## Ag₂GaBSe₄ [I4̄]
DFT (r2SCAN) results
bulk modulus K: 66 GPa

## Pr₂Ga [Pnma]
r²SCAN+rVV10 results
bulk modulus K: 49 GPa

## khatyrkite (CuAl₂)
DFT (r2SCAN) results
bulk modulus K: 114 GPa
lab value: bulk modulus = 117 GPa (powder, equation of state fit)

## Y₂V₃O₉ [P2₁]
r²SCAN+U results
bulk modulus K: 162 GPa

## Cd₄BeSe₅ [I4̄]
r²SCAN+rVV10 results
bulk modulus K: 58 GPa

## Y₃Pd₂Au₃ [P6̄2m]
DFT (r2SCAN) results
bulk modulus K: 99 GPa

## Ba₆IrPd₂ [Pnnm]
DFT (r2SCAN) results
bulk modulus K: 18 GPa

## γ-In₂Se₃
DFT (r2SCAN) results
bulk modulus K: 24 GPa
lab value: bulk modulus = 28.2 GPa (powder, synchrotron X-ray diffraction to 3 GPa)

## Ca₂HoTaO₆ [P2₁/c]
DFT (r2SCAN) results
bulk modulus K: 157 GPa

## CsAu3Pb4 [P4/mmm]
DFT (r2SCAN) results
bulk modulus K: 46 GPa

## antiperovskite La₃SnN
r²SCAN+rVV10 results
bulk modulus K: 77 GPa

## C14 MoBe₂
r²SCAN+rVV10 results
bulk modulus K: 208 GPa

## V6RhSi [Pm-3]
DFT (r2SCAN) results
bulk modulus K: 218 GPa

## monoclinic FeAsO₄
r²SCAN+U results
bulk modulus K: 82 GPa

## CaRhBi₂ [P4/nmm]
DFT-PBEsol results
bulk modulus K: 54 GPa

## CdGeAsP [I2₁2₁2₁]
r²SCAN+rVV10 results
bulk modulus K: 70 GPa

## BaTmCo₄O₇ [P1]
r²SCAN+U+rVV10 results
bulk modulus K: 134 GPa

## AgAsS [Pnma]
DFT (r2SCAN) results
bulk modulus K: 53 GPa

## ZnSiSb₂ [I4̄2d]
DFT (r2SCAN) results
bulk modulus K: 57 GPa

## Ti4GaSn [P-6m2]
DFT-PBEsol results
bulk modulus K: 127 GPa

## HfTa₃Ga₂ [P6̄m2]
DFT (r2SCAN) results
bulk modulus K: 175 GPa

## C40 TiSi2 [P6222]
DFT (r2SCAN) results
bulk modulus K: 151 GPa
lab value: TiSi2 (Fddd): bulk modulus = 148.9 GPa (single crystal, Hill average of Nakamura's measured elastic constants)

## KLaI₄ [P2/c]
DFT (r2SCAN) results
bulk modulus K: 9 GPa

## ScNi₆Ge₄ [R3̄m]
DFT (r2SCAN) results
bulk modulus K: 163 GPa

## Sc₅GeTe₅ [C2/m]
DFT (r2SCAN) results
bulk modulus K: 58 GPa

## AlSe [P6̄m2]
r²SCAN+rVV10 results
bulk modulus K: 31 GPa

## KCrV₂O₇ [P2/c]
r²SCAN+U results
bulk modulus K: 72 GPa

## Ca₅Si₃ [I4/mcm]
DFT (r2SCAN) results
bulk modulus K: 43 GPa

## CdIn₂SnAs₄ [I4̄2m]
DFT (r2SCAN) results
bulk modulus K: 56 GPa

## K₂PdBi₂ [Cmcm]
r²SCAN+rVV10 results
bulk modulus K: 20 GPa

## Sc3Pd4 [R-3]
DFT (r2SCAN) results
bulk modulus K: 121 GPa

## KNi3(PO4)(P2O7) [P21/c]
r²SCAN+U results
bulk modulus K: 86 GPa